DFT results

LDA gives CsAsCl4 (Cmmm) (remark: without LO-TO splitting) a top optical phonon of 287 cm-1.
PBE predicts that nitratine (sodium nitrate) (R3̄c, #167) (-3% (0001) biaxial strain, out-of-plane dimension fixed) (remark: without LO-TO splitting) has a top optical phonon of 1383 cm-1. When NaNO3 (R-3c) is measured, the highest zone-centre phonon is 1384 cm⁻¹ (powder, film, micro-Raman).
MACE-MPA-0 (machine-learned potential) gives NiCoS2 (P-3m1) (remark: without LO-TO splitting) a top optical phonon of 267 cm-1.
PBEsol gives rhombohedral antimony (+1% equibiaxial strain in (0001)) (remark: without LO-TO splitting) a top optical phonon of 134 cm-1. Experimentally, unstrained Sb (rhombohedral beta-phase (grey arsenic type), R-3m) has a highest zone-centre phonon of 149.2 cm⁻¹ (Raman spectroscopy).
CHGNet 0.3.0 (machine-learned potential) gives Ga₂AlP₃ (P3m1, #156) (+2% equibiaxial strain in (0001)) (remark: without LO-TO splitting) a top optical phonon of 281 cm-1.
PBE+D3(BJ) predicts that 1T-tantalum disulfide (P3̄m1, #164) (-0.5% strain applied along the [11̄00] axis) (remark: without LO-TO splitting) has a top optical phonon of 377 cm-1. When unstrained TaS2 (2H, P63/mmc) is measured, the highest zone-centre phonon is 400 cm⁻¹ (Raman spectroscopy).
LDA predicts that NaCl-type indium arsenide (remark: without LO-TO splitting) has a top optical phonon of 125 cm-1. Experimentally, InAs (F-43m) has a highest zone-centre phonon of 217 cm⁻¹ (at room temperature, by Raman scattering).
SevenNet-0 (machine-learned potential) gives cubic perovskite lead zirconate (remark: without LO-TO splitting) a top optical phonon of 514 cm-1.
PBEsol gives Ni₇Au (Fm3̄m, #225) (remark: without LO-TO splitting) a top optical phonon of 310 cm-1.
MACE-MPA-0 (machine-learned potential) gives Ba2ZrSnO6 (Fm-3m) (at 6 GPa) (remark: without LO-TO splitting) a top optical phonon of 768 cm-1.
MACE-MPA-0 (machine-learned potential) gives LiHgC12 (P6/mmm) (remark: doubtful: it relaxed to a cell whose proportions differ from the given one's by over 8%; without LO-TO splitting) a top optical phonon of 1423 cm-1.
Stillinger-Weber (force field) gives ordered ZnS₀.₅Te₀.₅ (R3m, #160) (+2.25% [0001] uniaxial strain, lateral dimensions fixed) (remark: without LO-TO splitting) a top optical phonon of 411 cm-1.
GFN1-xTB (tight binding) gives In₂GaN₃ (P3̄m1, #164) (+2.25% equibiaxial strain in (101̄0)) (remark: without LO-TO splitting) a top optical phonon of 335 cm-1.
PET-OMat-S (machine-learned potential) predicts that RuCo (Cm) (remark: without LO-TO splitting) has a top optical phonon of 253 cm-1.
PBE gives trigonal tellurium (remark: without LO-TO splitting) a top optical phonon of 130 cm-1. As measured, it has a highest zone-centre phonon of 140 cm⁻¹ (trigonal, 300 K, Raman scattering).
GFN1-xTB (tight binding) gives InGa₂P₃ (Cc, #9) (remark: without LO-TO splitting) a top optical phonon of 352 cm-1.
SevenNet-0 (machine-learned potential) predicts that LuAgF₄ (R3̄m, #166) (remark: without LO-TO splitting) has a top optical phonon of 436 cm-1.
PET-OMat-S+D3(BJ) (machine-learned potential) gives ordered CdSe₀.₇₅Te₀.₂₅ (P3m1, #156) (-3% strain applied along the [0001] axis) (remark: without LO-TO splitting) a top optical phonon of 195 cm-1.
SevenNet-l3i5 (machine-learned potential) predicts that ZrWTi₂O₈ (Pmmm, #47) (remark: without LO-TO splitting) has a top optical phonon of 726 cm-1.
SevenNet-l3i5 (machine-learned potential) predicts that CdZn3O4 (Cm) (remark: without LO-TO splitting) has a top optical phonon of 508 cm-1.
MACE-MPA-0+D3(BJ) (machine-learned potential) predicts that ordered Mg₀.₅Zn₀.₅Br₂ (P2/m, #10) (remark: without LO-TO splitting) has a top optical phonon of 280 cm-1.
MACE-MPA-0 (machine-learned potential) predicts that AlB2-type HfB2 (P6/mmm) (+0.8% biaxial strain in the (0001) plane) (remark: without LO-TO splitting) has a top optical phonon of 702 cm-1.
CHGNet 0.3.0 (machine-learned potential) predicts that ordered Hg₀.₅Zn₀.₅S₀.₅Se₀.₅ (R3m, #160) (+1% equibiaxial strain in (0001)) (remark: without LO-TO splitting) has a top optical phonon of 196 cm-1.
RPBE predicts that Ruddlesden-Popper barium orthostannate (I4/mmm, #139) (remark: without LO-TO splitting) has a top optical phonon of 549 cm-1.